Calculated properties

Within r2SCAN, As2 Ga2 In5 P5 (space group R3m) (-0.75% equibiaxial strain in (0001)) is found to have a theoretical band gap of 0.55 eV. Li1 Se2 Zr1 (space group P-3m1) was studied in LDA, where its lowest optical phonon at the zone centre (negative if imaginary) equals 149.8 cm⁻¹. Within HSE06, Gd3 O1 Y1 (space group Pm-3m) (at a pressure of 0.5 GPa) (remark: without LO-TO splitting) is found to have a highest zone-center phonon of 210 cm-1. Measurements on GaAsO4 (P3121) find a volume of 13.61 Å³/atom (173 K, diffraction). Within r2SCAN, GaAsO4 (space group C2221) is found to have a volume of 14.8 Å³/atom. Within MS0, ordered Sn0.25Ge0.75S0.25Se0.75 (space group R3m) is found to have a theoretical smallest direct gap of 0.352 eV. Within r2SCAN, Ga3 N2 P1 (space group I-4m2) is found to have a volume of 14.0 Å³/atom. Within PBEsol, As1 Ca2 Mg1 Sb1 (space group Cmc2_1) is found to have a lowest optical phonon at the zone centre (negative if imaginary) of 61.54 cm⁻¹. In experiments on unstrained Cu2HgSnSe4 (tetragonal, I-42m), the band gap is 0.17 eV. Within HISS, stannite-type Cu2HgSnSe4 (uniaxially strained by +0.5% along [110]) is found to have a theoretical smallest direct gap of 0.804 eV, an energy relative to the unstrained cell of 0.160 meV/atom and a uniaxial stress, positive in tension of 0.395 GPa. Au2 Ba1 Se2 Si1 Te2 (space group C2) was studied in HSE12s, where its lowest optical phonon at the zone centre (negative if imaginary) equals 20.64 cm⁻¹. As measured, SrTiO3 (Pm-3m) has a refractive index of 2.41 (cubic, 298 K). cubic SrTiO3 was studied in HSE06+BSE, where its refractive index at 589 nm with excitons equals 2.521. In the lab, BeSe (F-43m) at ambient pressure shows an electronic permittivity of 6.1. Within r2SCAN, zinc-blende BeSe (at a pressure of 5 GPa) is found to have a mean electronic relative permittivity of 5.644, a long-wavelength refractive index (mean over directions) of 2.376 and a birefringence (extraordinary less ordinary index) of 0.000. ordered Na0.75Li0.25Cl (space group Imm2) was studied in PBEsol, where its volume equals 25.0 Å³/atom.